First-principles data

G0W0+BSE gives scheelite SrWO4 (I41/a) (+1.5% shear strain between [001] and [100]) a ground-state direct-exciton binding energy of 1.807 eV, a photon energy of the first optically allowed exciton resonance of 5.660 eV and a real part of the complex refractive index at 589 nm with excitonic effects of 1.873. Experimentally, unstrained SrWO4 (scheelite, I41/a) has a refractive index of 1.8947 (single crystal, at 589.3 nm, in the basal plane, minimum deviation prism).

PET-OMat-S (machine-learned potential) gives Y$_2$Ru$_3$Ag (R$\bar{3}$m, rhombohedral) a lowest zone-center optical phonon frequency (negative if imaginary) of 69.99 cm⁻¹.

DFT-LDA predicts that Cu$_6$InSn (P$\bar{6}$m2, hexagonal) has an electronic density of states near the Fermi level (within about 0.2 eV) of 0.305 states/eV per atom.

B1WC predicts that Mg$_2$Hg$_2$S$_3$Se (Cmm2, orthorhombic) has a V/N of 24 Å³ per atom.

rVV10 predicts that GeCl3F3Si (C2/m) has an electron band mass of 0.83 m_0.

DFT-LDA gives fcc Ir (Fm-3m) (+1.5% biaxial strain in the (110) plane) a V/N of 14 Å³ per atom. Experiment gives unstrained Ir (Fm-3m) a volume of 14.15 Å³/atom (diffraction).

PET-OMat-S (machine-learned potential) gives Cd2Hg3ZnS6 (P3m1) a lowest zone-center optical phonon frequency (negative if imaginary) of 20.44 cm⁻¹.

r²SCAN+D3(BJ) gives selenium monosulfide (P1, triclinic) (+1% biaxial strain in the (001) plane) (remark: doubtful: it relaxed to a cell whose proportions differ from the given one's by over 8%) a directionally averaged hole effective mass (harmonic mean) of 0.594 m_0, a strain-induced change in total energy of 0.144 meV per atom and an avg. in-plane stress (+ = tension) of 0.181 GPa.